Computed values

Sr3Rh8B6 (Fmmm), (001) surface by RPA, on RPBE's structures -> adsorption energy of CO in the RPA -1.74 eV
K<sub>2</sub>ZrO<sub>3</sub> (Pnma) by an optimally tuned hybrid (PBE-based, with a spin-orbit correction) -> calculated excess of the least direct gap over the band gap, by the optimally tuned hybrid 0.00 eV
Er2Ni2Al (Immm) by r²SCAN -> formation energy -0.58 eV per atom
Ga<sub>4</sub>SnSb<sub>2</sub>Te (I-4) by HSE -> calculated band gap 0.69 eV
Sc<sub>5</sub>GeTe<sub>4</sub> (I4/m), (110) surface by GGA-PBEsol -> work function 3.40 eV
Ti<sub>2</sub>NiAl<sub>3</sub> (P4/mmm), (103) surface, spin-paired calculation by r²SCAN -> work function 4.57 eV
V2Ga5 (P4/mbm) by r²SCAN+rVV10 -> formation energy -0.32 eV per atom [lab value: formation enthalpy = -0.172 eV/atom (powder, 298 K, direct synthesis calorimetry)]
BiMgO<sub>3</sub> (P2<sub>1</sub>/c) by HSE -> calculated least direct gap 2.75 eV, calculated band gap with spin-orbit coupling 2.19 eV
CsHf<sub>2</sub>(AsO<sub>4</sub>)<sub>3</sub> (R-3c) by evGW0 -> calculated band gap 7.94 eV
Ba8ZrTi7O24 (I4mm), (100) surface by r²SCAN -> adsorption energy of NH3 on a metal or metalloid ion -1.04 eV
CsTl<sub>4</sub>Bi<sub>2</sub> (Pnnm), (100) surface by r²SCAN (remark: on (100), next to Bi, Cs and Tl) -> barrier to splitting gaseous H2 in r2SCAN 1.168 eV, transition-state energy for splitting H2 in r2SCAN 1.17 eV
Sr<sub>2</sub>CoN<sub>2</sub> (I4/mmm) by r²SCAN -> largest atomic moment 2.06 μB, magnetisation 0.00 T, lead of parallel spins over the best other order -11 meV per magnetic atom
Zr6FeBi2 (P-62m), (21-30) surface by r²SCAN -> surface energy 1.33 J/m²
orthorhombic Mn2B (Fddd) by r²SCAN -> elongation of the equilibrium shape 1.03, flatness of the equilibrium shape 1.1, share of the equilibrium shape on its main form of face 24 %, mean surface energy of the equilibrium shape 2.59 J/m², formation energy of a 5 nm particle -0.091 eV per atom, sphericity of the equilibrium shape 0.96
Zr2FeCo3 (R-3m) by r²SCAN -> volume 14.3 Å³ per atom
Ca<sub>3</sub>MoO<sub>6</sub> (P2<sub>1</sub>/c), (11-2) surface by r²SCAN -> surface energy 1.03 J/m²
Cs<sub>3</sub>CuS<sub>2</sub> (R-3c) by r²SCAN+rVV10 -> net magnetic moment 0.00 μB per atom
Ca<sub>3</sub>Ir (Pnma), neutral Ir monovacancy, μ_Ir at the Ir-rich limit by r²SCAN -> formation energy 1.45 eV
bilayer perovskite Sr<sub>3</sub>Rh<sub>2</sub>O<sub>7</sub>, neutral O monovacancy by r²SCAN -> change of the net moment by a vacancy -2.02 μB
Bi<sub>14</sub>O<sub>20</sub>(SO<sub>4</sub>) (Cm), Mg dopant on a Bi site by the study of a defect (r²SCAN, against HSE06's band edges) -> defect's formation energy in mid-gap, under the growth that favours it 0.58 eV
YCu<sub>6</sub>O<sub>8</sub>I (Fm-3m) by r²SCAN -> shear modulus 57 GPa, Young's modulus 153 GPa
Al5C3N (P63mc) by r²SCAN -> net magnetic moment 0.00 μB per atom
PbVO3 (P4mm) by r²SCAN+U -> formation energy -2.06 eV per atom
PdZn4 (I4/m), (110) surface by r²SCAN -> surface energy 1.29 J/m²